DFT results

Compound  Space group  System  expt.  Functional  Remark  Result
NbRhP  Pnma  -  superconducting temperature 4.08 K (C37 (Co2Si type))  isotropic Eliashberg theory in PBEsol  -  superconducting critical temperature T$_{c}$ from the isotropic Eliashberg equations 7.6 K
InVO$_{8}$Se$_{2}$  Pm, No. 6  -  -  r2SCAN, static, by perturbation theory  -  max. static d$_{eff}$ (all polarizations parallel) 14.01 pm/V; powder-averaged static SHG coefficient 9.02 pm/V
RuSi$_{2}$  Cmce, No. 64  -  -  DFT-r2SCAN  -  mean linear thermal expansion coefficient at 300 K within the full quasi-harmonic approximation (r2SCAN) 6.6 ×10⁻⁶ K⁻¹; degree of cancellation of the positive thermal expansivity contribution by negative-γ phonon modes at T = 300 K (r2SCAN meta-GGA) 0.00 %
SnHfO$_{4}$  Pmma, No. 51  bands: hse06, direction: fastest, kelvin: 300, field: 300, length: 50, deformation: 0.5  -  ensemble Monte Carlo (on r2SCAN's valleys corrected by HSE06, with an input set by hand)  with an input chosen by hand  peak drift velocity v$_{p}$ of electrons 2.30 10⁷ cm/s; field E at which electron v$_{d}$ reaches 90% of v$_{max}$ 400 kV/cm; threshold field E$_{th}$ for peak electron velocity 520 kV/cm; percentage fall in electron velocity from its maximum on doubling the field 37 %; electron drift velocity at 300 kV/cm 1.75 10⁷ cm/s; average carrier energy for electrons under a 300 kV/cm applied field 0.098 eV
NbTi$_{2}$La$_{2}$RbO$_{10}$  P4mm, No. 99  -  -  DFT-r2SCAN  -  total magnetic moment per atom 0.00 μ_B/atom
CdAg$_{2}$GeTe$_{4}$  I$\bar{4}$, No. 82  -  -  perturbation theory (r2SCAN)  -  electronic dielectric constant supplied to AMSET 11.8
scheelite-type sodium yttrium double molybdate  I$\bar{4}$, No. 82  -  -  r2SCAN+rVV10  -  CB to CB+1 separation ΔE at the CBM k-point 0.50 eV; minimum splitting between the top two valence bands near the VBM 0.00 eV; minimum eigenvalue of the hole effective-mass tensor 2.41 mₑ; hole effective mass in the heaviest direction 12.98 mₑ; absolute VBM offset between spin channels 0.00 eV; splitting between the top two valence bands at the VBM 0.00 eV
Be2SnSiP4  I-4  (102) surface  -  DFT-r2SCAN  -  specific surface energy 1.11 J/m2
HgTl2O  R3m  (11-20) surface  -  DFT-r2SCAN  -  specific surface energy 0.23 J/m2
LiNbO3-type magnesium metastannate  -  -  -  DFT-r2SCAN  -  maximum directional lattice thermal conductivity at 300 K from the Boltzmann transport equation with r2SCAN 20.48 W/(m·K)
(103)-oriented tetragonal diruthenium trisilicide surface  -  -  -  DFT-r2SCAN  may be polar  specific surface energy 2.10 J/m2
Ag$_{2}$SiS$_{3}$  P2$_{1}$/c, No. 14  -  -  DFT-PBEsol  -  total magnetic moment per atom 0.00 μ_B/atom
CdAu$_{3}$  Pm$\bar{3}$m, No. 221  -  -  the bands' velocities (r2SCAN, with PBEsol's spin-orbit correction)  -  Drude plasma energy at the r2SCAN level, with any correction for the spin-orbit interaction 8.28 eV
Sc2Mo  P4/nmm  wavelength: 633, thickness: 10  -  DFT-PBEsol  -  minimum plasma energy over polarizations 1.94 eV; ratio of the two largest principal plasma energies (smaller/larger) 1; reflectance R at λ = 633 nm 53 %; plasmonic figure of merit −ε′/ε″ at 633 nm 0.02; L* 78; color coordinate a* 0.00
ZnLa$_{6}$Si$_{2}$  Immm, No. 71  -  -  isotropic Eliashberg theory in r2SCAN  -  superconducting critical temperature T$_{c}$ from the isotropic Eliashberg equations 1.0 K
cherepanovite (rhodium monoarsenide)  -  -  -  DFT-PBEsol  -  bulk modulus 182 GPa
(010)-oriented RuW$_{3}$Ta$_{4}$ surface  Pmmm, No. 47  -  -  DFT-r2SCAN  -  specific surface energy 3.09 J/m2
ZrGeO4  I41/a  -  -  G0W0 with spin-orbit coupling  -  computed band-gap energy 6.39 eV
SnP$_{2}$S$_{6}$  R3, No. 146  -  -  r2SCAN+rVV10  -  r2SCAN phonon thermal conductivity in the a direction at 300 K from Boltzmann transport theory 7.57 W/(m·K); b-axis κ$_{l}$ at T = 300 K obtained by solving the BTE with the r²SCAN functional 7.57 W/(m·K); κ$_{L}$ along c at 300 K (r2SCAN-BTE) 1.51 W/(m·K); phonon mean free path at 50% cumulative lattice thermal conductivity at 300 K (BTE, r2SCAN) 76.4 nm; κ$_{L}$ (avg., isotopically pure, 300 K, r2SCAN-BTE) 5.62 W/(m·K); fractional four-phonon contribution to the inverse lifetime of heat-carrying phonons at 300 K from Boltzmann transport theory at the r2SCAN level 6.6 %
GaMg$_{7}$  P4/mmm, No. 123  -  -  r2SCAN+rVV10  -  mean atomic volume 21.4 A^3/atom
Lu$_{4}$Ba$_{3}$O$_{9}$  R32, No. 155  -  -  r2SCAN0  -  total magnetic moment per atom 0.00 μ_B/atom
(40$\bar{3}$)-oriented ZrCu$_{2}$Tl$_{2}$Te$_{4}$ surface  C2/m, No. 12  -  -  r2SCAN+rVV10  -  electron work function 4.49 eV
Ga$_{5}$As$_{3}$Se$_{3}$  Cm, No. 8  -  Ga2.5As1.5Se1.5 (alloy, sphalerite, F-43m): band gap 1.6 eV (conductivity and Hall vs temperature)  r2SCAN+rVV10  -  computed minimum direct band gap 1.22 eV
CdMnAl4S8  P-4  -  -  r2SCAN+rVV10  -  mean atomic volume 21.9 A^3/atom
ullmannite-type PdSbS  -  -  -  DFT-PBEsol  -  mean atomic volume 19.5 A^3/atom
SnGaEu  P6$_{3}$/mmc, No. 194  -  -  DFT-r2SCAN  the magnetic order is undecided  total magnetic moment per atom 0.00 μ_B/atom
NbSi  Cmcm, No. 63  -  -  the RPA on the rivals' mixture (on r2SCAN's orbitals)  -  RPA energy with respect to decomposition products 63 meV atom⁻¹
AlZnPSe  R3m, No. 160  -  -  HSE06 with spin-orbit coupling where it matters, averaged at 300 K, over all directions  -  average effective mass of holes with the HSE06 hybrid functional 0.70 mₑ
SnAg$_{4}$Se$_{5}$  I4/m, No. 87  -  -  HSE06 with spin-orbit coupling  -  E$_{g}$ (HSE06+SOC) 0.00 eV; topological energy gap from the HSE06 hybrid functional 0.00 eV
Y4HfN4  I4/m  -  -  the bands' velocities (r2SCAN, with PBEsol's spin-orbit correction)  -  Drude plasma energy at the r2SCAN level, with any correction for the spin-orbit interaction 3.42 eV
GaInS$_{3}$  Cmc2$_{1}$, No. 36  -  GaInS3 (P61): band gap 2.73 eV (imaging spectroscopic ellipsometry)  G0W0 with spin-orbit coupling  -  computed band-gap energy 3.02 eV
Pr2BiTe  I41/amd  -  -  r2SCAN+rVV10  -  ΔH$_{f}$ -1.49 eV per atom